First-principles data

HfZrN2 (C2/m)
functional: PBE
volume: 11.9 Å³ per atom

YScTa2Ga4As4 (C222), +1% uniaxial strain along [100]
functional: PBEsol
volume: 17.3 Å³ per atom

Nb2Se3 (P21/m), -1% biaxial strain in the (001) plane
functional: PBE
volume: 20.3 Å³ per atom
experiment: unstrained Nb2Se3 (P21/m): volume 20.02 Å³/atom (diffraction)

14H-silicon carbide, +1% biaxial strain in the (10-10) plane
functional: PBE
volume: 10.7 Å³ per atom
experiment: unstrained SiC (P3m1): volume 10.35 Å³/atom (diffraction)

Cu3Au-type TiPt3
functional: EAM (force field)
volume: 15.5 Å³ per atom
experiment: volume 14.80 Å³/atom (diffraction)

L21 FeCo2Si, +1% biaxial strain in the (001) plane
functional: MACE-MPA-0 (machine-learned potential)
volume: 11.1 Å³ per atom

CrNiTe2 (P-3m1), +3% uniaxial strain along [11-20]
functional: PBE
volume: 20.9 Å³ per atom

GeSi2N4 (Pm), +1.6% uniaxial strain along [100]
functional: PET-MAD-S 1.6 (machine-learned potential)
volume: 11.1 Å³ per atom

MgInAlO4 (Imma), -0.75% biaxial strain in the (001) plane
functional: r²SCAN
volume: 11.0 Å³ per atom

Mn3PdN antiperovskite, spins alternating (111) planes
functional: PBEsol
volume: 11.0 Å³ per atom
experiment: Mn3PdN (Pm-3m): volume 12.60 Å³/atom (diffraction)

MoSiC2 (P3m1), +2.4% biaxial strain in the (0001) plane
functional: PBE
volume: 12.1 Å³ per atom

Mg4SnSiO8 (F-43m)
functional: LAK
volume: 10.4 Å³ per atom

Al4Se3S (P3m1)
functional: PBE+D3(BJ)
volume: 23.7 Å³ per atom

GeSi3O8 (C2), +1% biaxial strain in the (100) plane
functional: PET-OMat-S+D3(BJ) (machine-learned potential)
volume: 14.2 Å³ per atom

Ca2Bi (I4/mmm)
functional: PBEsol
volume: 32.1 Å³ per atom
experiment: volume 30.71 Å³/atom (diffraction)

CuCNSe (R3m)
functional: PBE+D3
volume: 19.6 Å³ per atom

CsCl-type MnV
functional: SevenNet-l3i5 (machine-learned potential)
volume: 11.9 Å³ per atom
experiment: volume 12.19 Å³/atom (diffraction)

rhombohedral aluminium carbide
functional: PBE
volume: 11.7 Å³ per atom
experiment: volume 11.42 Å³/atom (diffraction)

Sc2TaNbSe6 (R3), +2% biaxial strain in the (0001) plane
functional: PBE
volume: 23.1 Å³ per atom

VZn2Al (P4/mmm), -3% biaxial strain in the (100) plane
functional: PBEsol
volume: 13.0 Å³ per atom

TaTiN2 (P-6m2)
functional: PBE
volume: 10.4 Å³ per atom

α-molybdenum disilicide, +0.75% biaxial strain in the (110) plane
functional: PBE
volume: 13.7 Å³ per atom
experiment: unstrained MoSi2 (I4/mmm): volume 13.42 Å³/atom (diffraction)

PdAgAl4 (R-3m), at 7.5 GPa
functional: PET-MAD-S 1.6 (machine-learned potential)
volume: 16.8 Å³ per atom

GaAlAsSb (R3m)
functional: LDA
volume: 25.1 Å³ per atom

Co2Pd (P-3m1), +0.75% biaxial strain in the (0001) plane
functional: MACE-MPA-0 (machine-learned potential)
volume: 12.8 Å³ per atom

Al2AsP (P-4m2)
functional: GFN1-xTB (tight binding)
volume: 21.4 Å³ per atom

TiZrO4 (I41/a)
functional: PW91
volume: 11.0 Å³ per atom

antimony sulfide (C2/m), -3% uniaxial strain along [100]
functional: PBE+D3(BJ)
volume: 23.6 Å³ per atom
experiment: unstrained Sb2S3 (Pnma): volume 24.33 Å³/atom (225 K, diffraction)

AuAg3 (Cmmm), -1.5% uniaxial strain along [001]
functional: PET-OMat-S (machine-learned potential)
volume: 17.8 Å³ per atom

VMo3Te2S6 (Pm), +1.6% uniaxial strain along [100]
functional: rVV10
volume: 20.8 Å³ per atom

NiAs-type scandium monotelluride, +1% biaxial strain in the (0001) plane
functional: PBE
volume: 25.9 Å³ per atom

NbBr5 (I4/m)
functional: PBE+D3(BJ)
volume: 30.7 Å³ per atom
experiment: NbBr5 (P-1): volume 30.28 Å³/atom (215 K, diffraction)